Task: estimate the GW (G0W0 from PBE) result for KCl.
Answer: computed band gap 8.11 eV
Experimentally, KCl (Fm-3m) has a band gap of 8.5 eV.

Task: estimate the GW (G0W0 from PBE) result for trigonal In4SeS3 in P3m1, no. 156.
Answer: computed smallest direct gap 1.292 eV

Task: estimate the DFT-PBE result for Si3Ge2Sn in P3m1 (+1% uniaxial strain along [1-100]).
Answer: lattice constant a 4.086 Å, lattice constant c 10.00 Å, density 4.025 g/cm³, mean distance to the nearest neighbour 2.452 Å, shortest distance from Ge to its first shell of neighbours 2.404 Å and longest distance from Ge to its first shell of neighbours 2.580 Å

Task: estimate the DFT-PBE result for trigonal CaZn2Sb2 in P-3m1, no. 164 (biaxially strained by +1.5% in the (0001) plane).
Answer: density of states within about 0.2 eV of the Fermi level 0.048 states/eV per atom, energy relative to the unstrained cell 3.399 meV/atom and mean in-plane stress, positive in tension 1.362 GPa

Task: estimate the PET-OMat-S (machine-learned potential) result for Nb4TaC2N3 in P-6m2.
Answer: elastic constant C44 145.3 GPa

Q: What does DFT-PBEsol give for monoclinic In3Ag5O4 in C2/m, no. 12 (remark: doubtful: it relaxed to a cell whose proportions differ from the given one's by over 8%)?
A: The volume is 18.9 Å³/atom.

Q: What does DFT (LDA) give for rhombohedral AlIn3NSb3 in R3m, no. 160?
A: The lowest optical phonon at the zone centre (negative if imaginary) is 38.43 cm⁻¹.

Task: estimate the DFT-PBEsol result for GaAlN2 in P3m1 (-2% biaxial strain in the (0001) plane).
Answer: lattice constant a 3.083 Å, lattice constant c 5.147 Å, density 4.888 g/cm³, mean distance to the nearest neighbour 1.891 Å, shortest distance from Al to its first shell of neighbours 1.881 Å and longest distance from Al to its first shell of neighbours 1.891 Å

Task: estimate the optB88-vdW result for tetragonal RuFe2Pt in P4/mmm, no. 123 (biaxially strained by -0.5% in the (001) plane).
Answer: net moment 0.00 μB/atom

Q: What does AM05 give for tetragonal Fe5B2Si in I4/mcm, no. 140 (uniaxial strain ∥ [001]: +1.5%, transverse dimensions constant)?
A: The density of states within about 0.4 eV of the Fermi level is 0.884 states/eV per atom, the spin polarisation near the Fermi level is -42.25 % and the largest spin moment on one atom is 2.104 μB.

Task: estimate the DFT-r2SCAN result for Ti in Im-3m (remark: doubtful: the cell is unstable against strain in DFT).
Answer: elastic constant C11 88.33 GPa, elastic constant C12 123.8 GPa and elastic constant C44 43.83 GPa

Task: estimate the DFT-PBE result for a 2D form of TiSnSe4 (biaxially strained in plane by +4%).
Answer: mean distance to the nearest neighbour 2.645 Å, height between the outermost atoms 3.025 Å, shortest distance from Sn to its first shell of neighbours 2.747 Å and longest distance from Sn to its first shell of neighbours 2.830 Å

Task: estimate the DFT-r2SCAN result for La2NiSiS6 in P4/mmm (at 5 GPa).
Answer: computed band gap 0.00 eV

Q: What does PET-MAD-S 1.6 (machine-learned potential) give for rock-salt ZrC in Fm-3m, no. 225 (+1.5% [001] uniaxial strain)?
A: The volume is 13.3 Å³/atom.
In the lab, unstrained ZrC (Fm-3m) shows a volume of 12.98 Å³/atom (298 K, diffraction).

Q: What does DFT-PBE give for orthorhombic HfZr2CN2 in Imm2, no. 44 (sheared by +1.8% between the [001] and [100] axes)?
A: The mean distance to the nearest neighbour is 2.278 Å, the shortest distance from Hf to its first shell of neighbours is 2.259 Å and the longest distance from Hf to its first shell of neighbours is 2.332 Å.

Q: What does HSE06@PBE give for tetragonal LaOF in P4/nmm (-2.4% uniaxial strain along [110])?
A: The computed band gap is 6.85 eV.

Q: What does DFT (LDA) give for monoclinic Pt3PdSi4 in Pm, no. 6 (biaxially strained by +1.5% in the (010) plane)?
A: The volume is 14.8 Å³/atom.

Q: What does PET-OMat-S (machine-learned potential) give for rhombohedral Li2IrOsO6 in R3, no. 146?
A: The lowest optical phonon at the zone centre (negative if imaginary) is 150.3 cm⁻¹.

Task: estimate the MACE-MPA-0 (machine-learned potential) result for rock-salt RbH in Fm-3m.
Answer: bulk modulus 17 GPa
In experiments on it, the bulk modulus is 10 GPa (powder, high-pressure X-ray diffraction).

Q: What does DFT-PBE give for cubic PbSiO3 in Pm-3m, no. 221 (biaxially strained by -0.8% in the (111) plane)?
A: The hole mass (harmonic mean over directions) is 0.490 m_e, the energy relative to the unstrained cell is 2.432 meV/atom and the mean in-plane stress, positive in tension is -4.247 GPa.

Q: What does GFN1-xTB (tight binding) give for InGa5As6 in P3m1 (-2% uniaxial strain along [0001]) (remark: without LO-TO splitting)?
A: The top optical phonon is 265 cm-1.

Task: estimate the MACE-MPA-0 (machine-learned potential) result for cubic Na2TaNbO6 in Fm-3m, no. 225 (remark: without LO-TO splitting).
Answer: top optical phonon 932 cm-1

Q: What does revPBE give for trigonal AgCu2Au in P3m1, no. 156?
A: The volume is 15.6 Å³/atom.

Task: estimate the DFT-PBE result for orthorhombic CsPbBr3 in Pnma (+1.2% biaxial strain in the (001) plane).
Answer: energy relative to the unstrained cell 0.763 meV/atom and mean in-plane stress, positive in tension 0.247 GPa